DFT results

Q: What does PBE+D3(BJ) give for a 2D form of monoclinic Mo$_2$WS$_6$ (Cm) (2 layers) (remark: doubtful)?
A: The ionisation energy is 5.4 eV.

Q: What does DFT (PBEsol) give for the (001) surface of perovskite lanthanum lutetium oxide (11.6 Å film)?
A: The surface energy γ is 1.2 J/m^2.

Q: What does DFT-LDA give for orthorhombic ZrBaGe$_2$ (Pmn2$_1$)?
A: The V/N is 23 Å³ per atom.

Q: What does HSE06@PBE give for a 2D form of monoclinic Zn$_2$GeP$_2$Cl$_2$ (C2) (1 layer)?
A: The theoretical E$_{gap}$ is 1.9 eV.

Task: estimate the r2SCAN meta-GGA result for a film, in (100) orientation, of hafnium oxide (HfO$_2$) (about 12 Å thick, with S for the outermost O).
Answer: conduction band minimum below the vacuum level 4.9 eV

Task: estimate the DFT (PBE) result for the (111) surface of TeS3 (Im-3m) (4.8 Å film).
Answer: surface energy γ 0.0 J/m^2

Q: What does r2SCAN+D3(BJ) give for black arsenic?
A: The density of states within about 0.2 eV of the Fermi energy is 0.013 states/eV per atom.

Task: estimate the DFT (PBEsol) result for rhombohedral ordered Ga$_{1.5}$Al$_{0.5}$O$_3$ (R3).
Answer: V/N 9 Å³ per atom

Task: estimate the PBE+D3(BJ) result for alpha-quartz silica.
Answer: theoretical direct band gap 6.076 eV
When SiO2 (P42/mnm) is measured, the optical gap is 8.75 eV (single crystal, 290 K, optical absorption threshold).

Task: estimate the DFT (PBE) result for the (10$\bar{1}$0) surface of rhombohedral ordered Hf$_{0.5}$Zr$_{0.5}$C (R$\bar{3}$m) (3.8 Å film).
Answer: conduction band minimum below the vacuum level 3.3 eV

Task: estimate the DFT (PBE) result for orthorhombic aluminum niobate (AlNbO$_4$) (Cmc2$_1$) (remark: doubtful).
Answer: harmonic mean of the directional hole effective masses 1.364 m0

Task: estimate the r2SCAN meta-GGA result for a neutral O interstitial in rutile TiO2 (P42/mnm) (24-atom cell, O-rich).
Answer: E$_{form}$ 2.1 eV

Q: What does DFT (PBE) give for a neutral vacancy on the S sublattice (V$_{S}$) (3-fold site) in a sheet of ordered Sc$_2$S$_{1.5}$Se$_{1.5}$ (20-atom cell) (remark: doubtful)?
A: The WF is 4.8 eV.

Q: What does PBE+D3(BJ) give for BiSb3S4Br4 (Pm)?
A: The mean Sb–neighbor distance (5 nearest neighbors) is 2.750 Å and the mean Bi–neighbor distance (5 nearest neighbors) is 2.818 Å.

Q: What does DFT (PBEsol) give for neutral interstitial F (F$_{i}$) in rhombohedral Nb$_2$Li$_{16}$N$_8$O (R$\bar{3}$) (27-atom cell)?
A: The net spin magnetic moment per cell is 1 μB and the max. atomic spin moment m$_s$ is 0.054 μB.

Q: What does HSE06 hybrid DFT give for the (11$\bar{2}$0) surface of trigonal Mg$_2$SrN$_2$ (P$\bar{3}$m1) (3.6 Å film)?
A: The theoretical direct band gap is 1.270 eV.